Calculated properties

Task: estimate the PBE0 result for RuAu<sub>2</sub>Br<sub>6</sub> (No. 148).
Answer: maximum spin magnetic moment on a single atom 0.781 μB

Task: estimate the GGA-PBEsol result for BZO (BaZrO<sub>3</sub>) (No. 140).
Answer: static relative permittivity 55.7
Experiment gives BaZrO3 (perovskite, Pm-3m) a static permittivity of 43 (298 K).

Q: What does LDA give for magnesium sesquicarbide (Mg<sub>2</sub>C<sub>3</sub>) (No. 58) (-1.2% biaxial strain in the (001) plane)?
A: The atomic volume is 11.9 Å³/atom.

Q: What does WC give for AlAg<sub>2</sub>Y<sub>3</sub> (No. 123)?
A: The average DOS within approximately ±0.2 eV of the Fermi level is 0.622 states/eV per atom.

Q: What does r²SCAN give for niobium subcarbide (Nb<sub>2</sub>C) (No. 164)?
A: The phonon resistivity ρ<sub>ph</sub> perpendicular to c at T = 300 K is 24.73 μΩ cm, the ρ<sub>c</sub> (phonon-limited, 300 K) is 20.48 μΩ cm, the λ<sub>ep</sub> is 0.209 and the electron mean free path at 300 K is 12.80 nm.
Measurements on Nb2C (hcp, P63/mmc) find a resistivity of 65 μΩ cm (298 K).

Q: What does GW (G₀W₀@HSE06) give for Zn5Se3STe (Cm)?
A: The computed minimum vertical band gap is 2.557 eV.

Task: estimate the BEEF-vdW result for Y2ZrN3 (I4/mmm).
Answer: enthalpy of formation -1.71 eV per atom

Q: What does GGA-PBEsol give for BeCd4S2Se3 (Imm2) (remark: doubtful)?
A: The static relative permittivity is 10.9.

Q: What does HISS give for InGa3AlN5 (R3m) (+1.6% biaxial strain in the (0001) plane, other dimensions held)?
A: The computed minimum vertical band gap is 2.795 eV, the ΔE vs. the undeformed cell is 8.941 meV atom⁻¹ and the average in-plane stress (tensile positive) is 7.379 GPa.

Q: What does GGA-PBEsol give for Al<sub>2</sub>Ga<sub>2</sub>InAs<sub>5</sub> (No. 160)?
A: The shear sound speed (polycrystalline) is 2.800 km/s and the elastic-constant Debye temperature T<sub>D</sub> is 322.3 K.

Task: estimate the rMS-RPBEl result for Al<sub>2</sub>Co<sub>2</sub>Ge (No. 164).
Answer: atomic volume 13.4 Å³/atom

Task: estimate the r²SCAN result for scandium monotelluride (ScTe) (No. 194) (at 4.5 GPa).
Answer: softest optical mode frequency at q = 0 (negative if unstable) 82.88 cm-1

Task: estimate the HSE result for AuK<sub>3</sub>CsCl<sub>3</sub> (No. 221).
Answer: highest phonon frequency at q = 0 for the cell used in the calculation 145.8 cm-1 and formation energy referenced to the Pm-3m phases of K<sub>4</sub>AuCl<sub>3</sub> and Cs<sub>4</sub>AuCl<sub>3</sub> 22.07 meV atom⁻¹

Q: What does r²SCAN give for L10 PtV?
A: The atomic volume is 14.0 Å³/atom.
Measurements on PtV (P4/mmm) find a volume of 14.08 Å³/atom (diffraction).

Q: What does HSE give for chalcopyrite cadmium germanium arsenide (No. 122)?
A: The computed band gap is 0.43 eV.
In experiments on it, the band gap is 0.53 eV (0 K).

Q: What does PET-MAD-S 1.6 (machine-learned potential) give for orthorhombic ordered AuTe0.5Se0.5 (Cmc21)?
A: The atomic volume is 26.5 Å³/atom.

Q: What does GGA-PBEsol give for SnIn<sub>2</sub>S (No. 122)?
A: The atomic volume is 30.5 Å³/atom.

Q: What does r²SCAN give for K2CuF2Br2 (C2/m) (remark: doubtful)?
A: The electron effective mass is 3.70 m_0.

Q: What does HSE give for BiMgRaH (No. 156)?
A: The softest optical mode frequency at q = 0 (negative if unstable) is 65.97 cm-1.

Task: estimate the GGA-PBEsol result for AlB<sub>2</sub>N<sub>3</sub> (No. 186).
Answer: computed minimum vertical band gap 4.868 eV

Q: What does r²SCAN give for Ta<sub>3</sub>V (No. 123)?
A: The electron-phonon resistivity at 300 K is 19.9 μΩ cm.

Task: estimate the r2SCAN+rVV10 result for HfCu (P4/nmm).
Answer: average DOS within approximately ±0.2 eV of the Fermi level 0.506 states/eV per atom and ⟨v<sub>F</sub>⟩ 4.910 10⁵ m/s

Q: What does r2SCAN+D3(BJ)-ATM give for AlIn<sub>2</sub> (No. 140)?
A: The atomic volume is 23.0 Å³/atom.

Q: What does DD-r2SCANH give for IrKS<sub>2</sub> (No. 164)?
A: The computed band gap is 2.32 eV.